| formula | symmetry | system | theory | remark | result | experimental value |
|---|---|---|---|---|---|---|
| orthorhombic Ra4TeSH4 | Cmmm | - | DFT-HSE06 | - | theoretical energy band gap 2.81 eV | - |
| Ta | Im-3m | (001) surface, 11.5 Å film | HSEsol | doubtful: it includes the strain energy of another functional's geometry | surface formation energy 2.78 J m-2 | Ta (Im-3m): mean surface energy = 2.5 J/m² (solid at melting point) |
| hexagonal Zn3Cu2AuHf3 | P-62m | (10-10) facet, film thickness 6.0 Å | r2SCAN+SOC | - | work function φ 3.95 eV | - |
| tetragonal Ni2RhFe | P4/mmm | neutral rhodium antisite on the iron site (Rh_Fe), cell size N_atoms = 32 | PBEsol+DMFT | - | largest lasting magnetic moment of any d shell in the paramagnetic regime 2.602 μ_B; max. d-shell μ_inst 2.825 μ_B | - |
| y-Y2Si2O7 | - | hydrogen replacing oxygen (H_O) (site 5 of 5), substitution level 1/28 | DFT-HSE06 | - | energy of substitution 6.80 eV | - |
| monoclinic Zn2CdMgSeS3 | Cm | - | DFT (LDA) | doubtful: it includes the strain energy of another functional's geometry | enthalpy of formation -0.89 eV per atom | - |
| tetragonal ScSrP | P4/nmm | (100) facet, film thickness 16.6 Å | HSE03 | - | theoretical energy band gap 0.00 eV | - |
| orthorhombic CuBaSO | Pmmm | - | DFT-r2SCAN | - | theoretical energy band gap 0.00 eV | - |
| tetragonal Al5RuNbTi | P4/mmm | - | DFT-HSE06 | - | V/N 15.3 Å^3/atom | - |
| CsPbIBr2 | Cmc21 | - | rSCAN | - | m_h* (harmonic average over directions) 0.820 m0 | - |
| cubic TcCs2Br6 | Fm-3m | - | mBEEF | - | DOS within ~0.2 eV of E_F 1.664 states/eV per atom | - |
| Co2B | I4/mcm | - | HSE12s | doubtful: the cell isn't fully relaxed | DOS within ~0.4 eV of E_F 0.215 states/eV per atom; spin polarization around the Fermi energy -15.75 %; largest atomic spin magnetic moment 2.011 μ_B | ordered moment = 0.81 μB (single crystal, for Co, magnetometry) |
| monoclinic AlIn3As2Sb2 | Pm | mercury replacing indium (Hg_In) (site 3 of 3), substitution level 1/12 | AM05 | - | theoretical gap between the highest occupied and lowest unoccupied levels 0.000 eV | - |
| Ga2TeSe | P3m1 | sheet, 1 layer | r2SCAN+D3(BJ) | doubtful | CBM depth below vacuum 3.61 eV | - |
| NiPd2Pt2Fe4 | - | thin (100)-oriented layer, about 11 Å thick, orientation given in the ordered crystal's axes, with silver in place of the outermost palladium | DFT-r2SCAN | doubtful | DOS within ~0.2 eV of E_F 0.617 states/eV per atom; spin polarization around the Fermi energy -55.02 % | - |
| tetragonal W4Nb | I4/m | - | OFR2 | - | DOS within ~0.4 eV of E_F 0.408 states/eV per atom | - |